PW91 gives the barium lanthanum tantalum oxide Ba2LaTaO6 (space group R-3) (remark: doubtful) an electron band mass of 0.88 mₑ.
r²SCAN predicts that Sr2CuTeO6 (space group I4/m) (+0.8% (001) biaxial strain) has a lattice parameter along the a axis of 5.467 Å, a c of 8.461 Å, a ρ of 6.072 g/cm3, an average distance from each atom to its closest neighbor of 2.076 Å, a d_min(O–first shell) of 1.913 Å and a maximum distance from O to its first-shell neighbors of 1.994 Å. Experimentally, unstrained Sr2CuTeO6 (I4/m) has a = 5.431, c = 8.466 Å (diffraction).
GGA-PBEsol gives intermetallic PdFe (space group R-3m) a V/N of 13 Å^3/atom.
revPBE+D3(BJ) predicts that rock-salt GaAs has a bulk modulus B0 of 88 GPa. In the lab, GaAs (F-43m) shows a bulk modulus of 74.66 GPa (298 K, isothermal).
MACE-MPA-0 (machine-learned potential) gives BiInAsSb (space group R3m) a bulk modulus B0 of 43 GPa.
GGA-PBEsol predicts that CoPdSi2 (space group P21) (-4.5% biaxial strain in the (001) plane, other dimensions held) has a near-Fermi-level density of states (DOS, window half-width ≈ 0.2 eV) of 0.364 states/eV per atom, an energy relative to the unstrained structure of 81.25 meV atom⁻¹ and a ⟨σ∥⟩ (tension positive) of -26.87 GPa.
GGA-PBE gives the strontium aluminum bismuth oxide Sr2AlBiO6 (space group Fm-3m) a calculated bandgap energy of 0.4 eV.
GGA-PBE gives WO3 (space group P4/nmm) (+3% shear strain between [001] and [110]) (remark: doubtful) an electron band mass of 0.25 mₑ. Experimentally, unstrained WO3 (P21/c) has an electron mass of 0.9 m_e (298 K, approximate value).
GGA-PBEsol predicts that the tin sulfide SnS2 (space group I4/m) (uniaxial strain ε = +1.5% along [001]) has a calculated bandgap energy of 0.2 eV. In the lab, unstrained SnS2 (P-3m1) shows a band gap of 2.28 eV (single crystal, XPS and inverse photoemission).
GLLB-SC predicts that the magnesium cadmium zinc oxide MgCdZnO3 (space group P3m1) (uniaxial strain ε = +1.5% along [1-100]) (remark: doubtful) has a harmonic average of the effective mass of holes over crystal directions of 1.476 mₑ.
rev-vdW-DF2 gives the titanium ruthenium phosphide TiRuP (space group P-62m) a V/N of 14 Å^3/atom.
SevenNet-0 (machine-learned potential) gives intermetallic PtNi3Al4 (space group P4/mmm) (uniaxial strain ε = -3% along [110]) an energy relative to the unstrained structure of 3.725 meV atom⁻¹ and a uniaxial stress σ (positive in tension) of -3.185 GPa.
PET-OMat-S (machine-learned potential) gives MgZnPI (space group P3m1) (+1.6% (0001) biaxial strain) (remark: without LO-TO splitting) a top zone-centre optical mode of 346 cm⁻¹.
GGA-PBE gives the hafnium titanium nitride HfTi3N4 (space group C2/m) a V/N of 10 Å^3/atom.
AM05 gives L10 PtNi (under 8 GPa) a minimum optical phonon frequency ω_min at the Γ point (imaginary modes negative) of 199.7 cm⁻¹.
r²SCAN predicts that B3N2P (space group Imm2) (uniaxial strain ε = -1.6% along [100]) has a lattice parameter along the a axis of 2.743 Å, a b-axis lattice constant of 8.425 Å, a c of 3.960 Å, a ρ of 3.317 g/cm3, an average distance from each atom to its closest neighbor of 1.645 Å and a d_min(N–first shell) of 1.601 Å.
r2SCAN+rVV10 predicts that the aluminum nitride AlN has a minimum optical phonon frequency ω_min at the Γ point (imaginary modes negative) of 249.3 cm⁻¹.
GGA-PBE gives spinel CoRh2O4 (under 2 GPa) a lattice parameter along the a axis of 8.526 Å, a ρ of 7.046 g/cm3, an average distance from each atom to its closest neighbor of 1.998 Å, a d_min(Co–first shell) of 1.972 Å, a maximum distance from Co to its first-shell neighbors of 1.972 Å and a dilatation ΔV/V of -1.066 %. When CoRh2O4 (Fd-3m) at ambient pressure is measured, a = 8.495 Å (powder, diffraction).
PET-OMat-S+D3(BJ) (machine-learned potential) gives CuBr-IV (space group P4/nmm) (+2.25% (001) biaxial strain) an energy relative to the unstrained structure of 3.232 meV atom⁻¹ and a ⟨σ∥⟩ (tension positive) of 1.062 GPa.
GGA-PBEsol gives rock-salt YSe (space group Fm-3m) a V/N of 23 Å^3/atom. In experiments on YSe (Fm-3m), the volume is 23.76 Å³/atom (diffraction).
GGA-PBEsol predicts that Mg5ZnO6 (space group Cmmm) (at 2.5 GPa) (remark: without LO-TO splitting) has a top zone-centre optical mode of 569 cm⁻¹.
GGA-PBE gives Ti5SnN6 (space group C2/m) an enthalpy of formation of -1.2 eV per atom.
PET-OMAD-S (machine-learned potential) predicts that Sn2GeSi (space group P3m1) has a V/N of 28 Å^3/atom.
LDA predicts that the copper sulfide CuS (space group P4_2/mmc) has an enthalpy of formation of -0.3 eV per atom. In the lab, CuS (P63/mmc) shows a formation enthalpy of -53.1 kJ/mol, or -0.275 eV/atom (298 K).